According to r2SCAN meta-GGA, monoclinic BaFeLaO6Sb (space group Cm, #8) has an average volume per atom of 13.4 Å^3/atom.

According to r2SCAN meta-GGA, hexagonal C3Hf4In (space group P63/mmc, #194) has an average volume per atom of 15.0 Å^3/atom.

At the DFT (PBEsol) level, cubic GeNi2O4 (space group Fd-3m, #227) (under uniaxial strain of +1.5% in the [110] direction) shows an average volume per atom of 9.9 Å^3/atom.

According to HSE06 hybrid DFT, PtCu5 (space group Cmmm) (at 5 GPa) has an average volume per atom of 12.2 Å^3/atom.

At the DFT (PBEsol) level, tetragonal Ag2Al4PtRu (space group P4mm, #99) shows an average volume per atom of 14.7 Å^3/atom.

According to OFR2, orthorhombic Ir3Ta (space group Pmmn, #59) has an average volume per atom of 14.8 Å^3/atom. Experimentally, Ir3Ta (Pm-3m) has a volume of 14.70 Å³/atom (diffraction).

According to DFT (PBEsol), rhombohedral AlCo (space group R-3m, #166) has an average volume per atom of 11.9 Å^3/atom.

According to DFT (PBEsol), monoclinic HgMg6S2Te8Zn3 (space group Cm, #8) ((100) in-plane biaxial strain of +2%) has an average volume per atom of 30.4 Å^3/atom.

At the DFT (PBEsol) level, orthorhombic IrSiU (space group Pnma, #62) ((001) in-plane biaxial strain of +0.5%) shows an average volume per atom of 17.4 Å^3/atom.

At the r2SCAN meta-GGA level, Ag2Cu2AlInGa2Se4Te4 (space group C2) shows an average volume per atom of 26.8 Å^3/atom.

At the MACE-MPA-0 (machine-learned potential) level, tetragonal Te3Ti (space group P4/mmm, #123) shows an average volume per atom of 28.4 Å^3/atom.

At the DFT (PBEsol) level, tetragonal C4Ta4V (space group I4/m, #87) shows an average volume per atom of 11.6 Å^3/atom.

According to HSE06 hybrid DFT, monoclinic NbTaTi10 (space group C2/m, #12) ((001) in-plane biaxial strain of +1.2%) has an average volume per atom of 17.6 Å^3/atom.

According to DFT (PBEsol), ilmenite-type CoO3Ti (remark: not the ground state) has an average volume per atom of 9.9 Å^3/atom. Experimentally, it has a volume of 10.27 Å³/atom (diffraction).

At the r2SCAN meta-GGA level, trigonal Al2C2NbZr3 (space group P3m1, #156) shows an average volume per atom of 16.6 Å^3/atom.

At the r2SCAN meta-GGA level, orthorhombic Rb2Sb2Si (space group Ibam, #72) ((010) in-plane biaxial strain of -0.5%) shows an average volume per atom of 39.2 Å^3/atom.

According to DFT (PBEsol), tetragonal Ba2GeO6Sn (space group P4/mmm, #123) has an average volume per atom of 13.1 Å^3/atom.

At the EAM (force field) level, W5Mo (space group C2/m) (+3.6% biaxial strain in the (100) plane) shows an average volume per atom of 16.6 Å^3/atom.

According to PET-MAD-S 1.6 (machine-learned potential), monoclinic Au2Li2SSe (space group C2/m, #12) ((010) in-plane biaxial strain of -0.5%) has an average volume per atom of 23.5 Å^3/atom.

According to DFT (PBEsol), Ta5Mn4Co (space group P4/mmm) has an average volume per atom of 13.9 Å^3/atom.

At the MACE-MPA-0 (machine-learned potential) level, orthorhombic Au3BaSr (space group Amm2, #38) (at 6 gigapascals) shows an average volume per atom of 26.5 Å^3/atom.

At the PET-OMat-S (machine-learned potential) level, hexagonal AuC2GeHf4 (space group P-6m2, #187) ((0001) in-plane biaxial strain of +3%) shows an average volume per atom of 16.9 Å^3/atom.

At the r2SCAN meta-GGA level, alpha-MoNiO4 ((100) in-plane biaxial strain of +1.6%) shows an average volume per atom of 12.3 Å^3/atom.

At the HSE06 hybrid DFT level, rhombohedral BaCdO6Sn2 (space group R32, #155) shows an average volume per atom of 13.2 Å^3/atom.

At the HSE06+D3(BJ) level, monoclinic C12H12O4 (space group C2/m, #12) (at 1.5 gigapascals) shows an average volume per atom of 8.0 Å^3/atom. In the lab, C12H12O4 (C2/m) at ambient pressure shows a volume of 9.20 Å³/atom (293 K, diffraction).

According to HSE06 hybrid DFT, CuSnBi (space group R-3m) (at 1.5 GPa) has an average volume per atom of 24.0 Å^3/atom.

At the PET-OMat-S+D3(BJ) (machine-learned potential) level, tetragonal CClN (space group I4mm, #107) (at 1.5 gigapascals) shows an average volume per atom of 19.9 Å^3/atom. Measurements on CClN (Pmmn) at ambient pressure find a volume of 21.63 Å³/atom (diffraction).

According to vdW-DF-cx, cubic MgN4Sn3 (space group Pm-3m, #221) has an average volume per atom of 13.2 Å^3/atom.

At the HSE12 level, orthorhombic BiLa2Te2Y (space group Imm2, #44) (under uniaxial strain of -1.2% in the [001] direction) shows an average volume per atom of 32.8 Å^3/atom.

According to optB88-vdW, cubic AlIrMgRh (space group F-43m, #216) ((001) in-plane biaxial strain of +3%) has an average volume per atom of 14.9 Å^3/atom.

According to PET-OMat-S (machine-learned potential), Sc4PdPtAl2 (space group Pmm2) has an average volume per atom of 19.6 Å^3/atom.

According to DFT (PBEsol), orthorhombic Al2Co3Cu3 (space group Amm2, #38) has an average volume per atom of 11.3 Å^3/atom.